Computed values

At the mBEEF level, a (100) slab of SnAg2BeS4 (#121) (5.2 Å thick) shows a calculated direct gap E_g,dir of 1.131 eV.

At the DFT (LDA) level, a (110) slab of Cu8Co (#139) (10.6 Å thick) shows an electronic density of states near the Fermi level (within about 0.2 eV) of 0.751 states/eV per atom, a spin polarisation near the Fermi level of -52.84 % and a largest on-site spin moment of 1.102 μB.

According to MS0, substitutional Mn on the Cr site in CrSc2H6 (#225) (substituted fraction x = 1/4) (remark: doubtful) has a total spin moment per cell of 0.109 μB and a largest on-site spin moment of 0.014 μB.

According to DFT (LDA), CuPS (#62) has an electronic density of states near the Fermi level (within about 0.4 eV) of 0.113 states/eV per atom.

According to DFT-HSE06, a (10-10) slab of Pd2Co3Fe (#164) (9.0 Å thick) has a calculated E_g of 0.0 eV.

According to GAM, a (11-20) slab of TiLi2N2 (#164) (6.1 Å thick) has an electron affinity (EA) of 2.1 eV.

According to DFT-r2SCAN, a (100) slab of SiGe (#69) (H-terminated 13.7 Å slab) has an electron affinity (EA) of 3.7 eV.

At the DFT-PBEsol level, Zn4Pt5Fe (#123) shows a formation energy per atom of -0.5 eV per atom.

According to PBEsol+DMFT, a (010) slab of PdMn2Sc3Ge3 (#38) (16.9 Å thick) (remark: not the ground state) has a highest long-lived on-site d-electron moment in the paramagnetic (PM) phase of 3.414 μB and a highest instantaneous on-site magnetic moment of the d electrons of 3.585 μB.

According to AM05, a (100) slab of CuRhScSi2 (#119) (7.7 Å thick) (remark: doubtful: it includes the strain energy of another functional's geometry) has a γ_surf of 2.0 J/m².

According to HSE06+D3, a sheet of LaHCl2 (R3m) (1 layer) has an electron affinity (EA) of 2.5 eV.

At the r²SCAN+rVV10 level, the (110) surface of Ti3NbRu4 (P4/mmm) (4.3 Å film) shows a work function Φ of 4.4 eV.

According to SOGGA, NbC (#38) has an average volume per atom of 11 Å3/atom. In the lab, NbC (Fm-3m) shows a volume of 11.16 Å³/atom (diffraction).

At the DFT-PBEsol level, a (11-20) slab of InTi2S (#160) (10.0 Å thick) shows a ⟨d_NN⟩ of 2.437 Å, a vertical distance between the film's topmost and bottommost nuclei of 9.097 Å and a shortest interatomic distance of 2.278 Å.

According to SevenNet-0 (machine-learned potential), AlMgNO (#29) has a formation energy per atom of -2.0 eV per atom.

According to r²SCAN+rVV10, substitutional Na on the Ta site (site 2 of 2) in 6R-TaS2 (substituted fraction x = 1/8) has an electronic density of states near the Fermi level (within about 0.4 eV) of 0.464 states/eV per atom.